When Be5Hg3S7Se (space group P3m1, #156) is calculated with GGA-PBEsol, the reciprocal of the direction-averaged inverse hole effective mass is 0.478 m0. We ran CHGNet 0.3.0 (machine-learned potential) on MoHfTi2C4 (space group C2/m, #12) (-0.75% biaxial strain in the (001) plane) and found that its V/N is 11 Å^3/atom. We ran TM on Fe2MnTi3 (space group P4/mmm, #123) and found that its E_form is -0.4 eV per atom. We ran GGA-PBEsol on NbLa4As2Te (space group P2/m, #10) and found that its Debye characteristic temperature from elastic data is 211.6 K. We ran r²SCAN on GeO (space group Cmce, #64) and found that its V/N is 15 Å^3/atom. We ran GGA-PBEsol on ordered GaTe0.5S0.5 (space group P4/mmm, #123) (at 2 GPa) and found that its V/N is 21 Å^3/atom. When PdSiS (space group Pca21, #29) is calculated with HSE, the E_form is -0.6 eV per atom. In the lab, unstrained BaS (Fm-3m) shows a band gap of 3.81 eV (an indirect gap, at an unstated temperature). When BaS (space group P63/mmc) (+6.75% shear strain between [0001] and [11-20]) is calculated with HSE, the calculated band gap is 2.9 eV. We ran PET-OMat-S (machine-learned potential) on Ni3Co3PdMn (space group Amm2, #38) (remark: without LO-TO splitting) and found that its top zone-centre optical mode is 260 cm-1. When ScYO4 (space group Cm, #8) is calculated with HSE, the effective mass of electrons is 1.35 m0. We ran SCAN on Ir2RuTi (space group P4/mmm, #123) and found that its E_form is -0.7 eV per atom. When Mg5Ag6Ga (space group Immm) is calculated with PET-MAD-S 1.6 (machine-learned potential), the E_form is -0.2 eV per atom. When CrZnRbF6 (space group P312, #149) is calculated with GGA-PBEsol, the lowest optical-branch frequency at the BZ center (negative for an imaginary mode) is 76.92 cm-1. In experiments on WSSe (R3m), the optical gap is 1.84 eV (film, 1 layer, photoluminescence band centre). When WSSe (space group P3m1) (+0.75% biaxial strain in the (0001) plane) is calculated with N12-SX, the calculated band gap is 0.9 eV. We ran r²SCAN on Ag3ZrS4 (space group P-43m, #215) and found that its average DOS within approximately ±0.2 eV of the Fermi level is 0.816 states/eV per atom, its GH is 9.20 GPa, its Young's modulus E in the Hill approximation is 24.55 GPa, its elastic stiffness constant C11 is 54.07 GPa, its elastic stiffness constant C12 is 9.98 GPa and its elastic stiffness constant C44 is 4.65 GPa. When BaO (Fm-3m) is measured, the Poisson's ratio is 0.297 (rock salt, 298 K, adiabatic, Hill average of single-crystal constants, ultrasonic pulse), the longitudinal speed of sound is 4.523 km/s (rock salt, 298 K, adiabatic, Hill average of single-crystal constants, ultrasonic pulse), the transverse speed of sound is 2.476 km/s (rock salt, 296 K, adiabatic, Hill average of single-crystal constants, ultrasonic pulse) and the Debye temperature is 297 K (rock salt, 296 K, from elastic constants, Hill average of single-crystal constants). We ran AM05 on NaCl-type BaO and found that its Poisson's ratio from the Hill-averaged bulk and shear moduli is 0.269, its longitudinal wave velocity of the polycrystalline aggregate is 4.635 km s⁻¹, its S-wave velocity of the polycrystalline material is 2.608 km s⁻¹ and its Debye characteristic temperature from elastic data is 312.2 K. We ran EAM (force field) on Au8Ni (space group I4/mmm, #139) (+1% uniaxial strain along [100]) and found that its strain energy is 0.448 meV atom⁻¹ and its longitudinal stress in uniaxial tension (+) or compression (−) is 0.857 GPa. We ran r2SCAN-L on SrCaPt6Al4 (space group P6/mmm) and found that its E_form is -1.0 eV per atom. We ran HSE on ordered Mg0.5Cd0.5Te (space group P-3m1, #164) and found that its V/N is 27 Å^3/atom. We ran PET-OMat-S (machine-learned potential) on Ti3C (space group Pnma) and found that its GH is 69.81 GPa, its Young's modulus E in the Hill approximation is 179.7 GPa, its Poisson's ratio from the Hill-averaged bulk and shear moduli is 0.287, its longitudinal wave velocity of the polycrystalline aggregate is 6.944 km s⁻¹, its S-wave velocity of the polycrystalline material is 3.796 km s⁻¹ and its Debye characteristic temperature from elastic data is 531.5 K. Measurements on CuN3 (I41/a) find a band gap of 4.17 eV. We ran rev-vdW-DF2 on CuN3 (space group I41/amd) and found that its calculated band gap is 1.1 eV. We ran TASK on Al4Ga2As5P (space group P3m1, #156) and found that its calculated Eg (direct) is 2.097 eV. When Ru3Si4 (space group C2/m, #12) is calculated with r²SCAN, the V/N is 15 Å^3/atom. We ran GGA-PBEsol on Mg5VO6 (space group C2/m) and found that its GH is 120.4 GPa, its Young's modulus E in the Hill approximation is 291.5 GPa, its largest local spin magnetic moment μ_spin is 2.540 Bohr magnetons, its Poisson's ratio from the Hill-averaged bulk and shear moduli is 0.210, its longitudinal wave velocity of the polycrystalline aggregate is 9.116 km s⁻¹ and its S-wave velocity of the polycrystalline material is 5.521 km s⁻¹. When Ta2Lu3Y3O14 (space group C2, #5) (+1.2% shear strain between [010] and [001]) is calculated with HSE06@PBE, the calculated band gap is 5.5 eV. When a 2D slab of TiS2 (+3% biaxial strain in its plane) is calculated with r²SCAN, the strain energy is 17.44 meV atom⁻¹ and the mean in-plane 2D stress (positive = tensile) is 2.775 N/m. When Ti2WRuN4 (space group P-6m2) is calculated with r2SCAN-L, the average DOS within approximately ±0.2 eV of the Fermi level is 0.569 states/eV per atom. When Os2NpSi2 (space group I4/mmm, #139) is calculated with LDA (VWN), the net magnetization is 0.6 μB/atom. When InHf8 (space group I4/mmm, #139) is calculated with r²SCAN, the E_form is -0.1 eV per atom. When MgSiS3 (space group C2/c) is calculated with r²SCAN, the D_calc is 2.477 g/cm3, the mean nearest-neighbour distance is 2.189 Å, the a-axis lattice constant is 11.87 Å, the lattice parameter b is 11.12 Å, the length of lattice vector c is 6.204 Å and the β angle of the conventional unit cell is 103.2 degrees. We ran PET-OMat-S (machine-learned potential) on In5CoHf (space group P4/mmm, #123) and found that its GH is 29.14 GPa, its Young's modulus E in the Hill approximation is 77.61 GPa, its elastic stiffness constant C11 is 118.5 GPa, its elastic stiffness constant C12 is 40.31 GPa, its elastic stiffness constant C13 is 66.62 GPa and its elastic stiffness constant C33 is 109.5 GPa. When Mg3SnSeTe3 (space group R3m) is calculated with GGA-PBEsol, the V/N is 26 Å^3/atom.